Computed values

Compound & Space group & Case & Method & Volume per atom [Å³/atom] & experimental value \\
\hline
VAsP & #12 & - & SOGGA & 14 & - \\
AcScTeO6 & P312 & -2% uniaxial strain along [0001] & DFT (r2SCAN) & 15 & - \\
YOI & #59 & - & r2SCAN+rVV10 & 27 & - \\
LaAl3 & R-3m & - & optB86b-vdW & 21 & - \\
LaPdAs & F-43m & - & AM05 & 23 & - \\
SrMgZn2 & Amm2 & - & DFT (r2SCAN) & 25 & - \\
6H-CdI2 & P3m1 & - & r2SCAN+D3(BJ)-ATM & 37 & CdI2 (R-3m): volume = 35.47 Å³/atom (diffraction) \\
MoW₂Nb & #216 & - & PET-OMAD-S (machine-learned potential) & 16 & - \\